First-principles data

## ordered Cs2SeTe0.5S1.5 (P1), 25% unlike-species pairs, P1 ordering
DFT-r2SCAN results
volume per atom: 38.5 Å3/atom

## barium titanium tantalum oxide (Ba2TiTaO6) (Fm-3m)
DFT-PBEsol results
density of states N(E) averaged over approximately EF ± 0.2 eV: 0.208 states/eV per atom

## indium gallium aluminum arsenide (InGa4Al2As7) (R3m)
DFT-PBEsol results
formation energy: -0.32 eV atom⁻¹

## indium tin antimonide (InSnSb) (F-43m)
vdW-DF-cx results
density of states N(E) averaged over approximately EF ± 0.2 eV: 0.693 states/eV per atom
average Fermi velocity: 8.627 10⁵ m/s

## ferroelectric orthorhombic ZrO2, under +3% shear between [010] and [100]
BLYP results
theoretical lowest direct band-gap energy E_dir: 3.965 eV
measured: unstrained ZrO2 (monoclinic, P21/c): smallest direct gap 5.3 eV (electron energy loss spectroscopy)

## Mg3Ru2In2 intermetallic (R-3m)
r2SCAN+rVV10 results
volume per atom: 17.8 Å3/atom

## Sr2Te3 (P-1)
DFT-r2SCAN results
theoretical VBM–CBM gap: 0.99 eV

## ZrAu2Al intermetallic (P63/mmc)
HSEsol results
density of states N(E) averaged over approximately EF ± 0.2 eV: 0.356 states/eV per atom

## In2AsSb (R3m)
DFT (LDA) results
formation energy: -0.14 eV atom⁻¹

## lead platinum oxide (PbPtO3) (Cmcm)
DFT-r2SCAN results
volume per atom: 13.1 Å3/atom

## Co2IrNi3Ga2 (P-4m2)
DFT (LDA) results
volume per atom: 11.2 Å3/atom

## Zr2CrAg (P4/mmm), -1% biaxial strain in the (001) plane
SevenNet-l3i5 (machine-learned potential) results
total energy per atom referenced to zero strain: 1.109 meV atom⁻¹
avg. in-plane stress (+ = tension): -0.952 GPa